Computed values

Al3BP4 in Amm2 by SCAN+rVV10 → V/N 18.1 Å^3/atom
CeNiAlSn3 in Cmcm, orthorhombic by r2SCAN meta-GGA → V/N 21.8 Å^3/atom
wolframite-type NiMoO4, under biaxial strain of -3% in the (001) plane by GGA-PBEsol → V/N 9.9 Å^3/atom
SrPdIn3Ga in Cm, -1.5% uniaxial strain along [010] by GGA-PBEsol → V/N 22.7 Å^3/atom
NdBiTe in P4/nmm, tetragonal by r2SCAN meta-GGA → V/N 31.6 Å^3/atom
LuNiPb in P6_3mc, hexagonal, under 4 GPa pressure by r2SCAN meta-GGA → V/N 19.7 Å^3/atom
C7H8O2S in P-1, triclinic by r2SCAN+D3(BJ) → V/N 9.5 Å^3/atom [measured: volume = 10.32 Å³/atom (293 K, diffraction)]
Co4Hf2Si3Ge in Amm2, orthorhombic by r2SCAN meta-GGA → V/N 13.3 Å^3/atom
Li2SiTe3 in P31m, trigonal by GGA-PBEsol → V/N 27.9 Å^3/atom
MoPt4S6Se4 in P3m1, trigonal by r2SCAN+rVV10 → V/N 19.9 Å^3/atom
stannite Cu2ZnGeSe4, +3% [110] uniaxial strain by r2SCAN meta-GGA → V/N 22.0 Å^3/atom [measured: unstrained Cu2ZnGeSe4 (I-42m): volume = 21.73 Å³/atom (diffraction)]
Ta3W2CN4 in P3m1, trigonal by PET-OMat-S (machine-learned potential) → V/N 10.8 Å^3/atom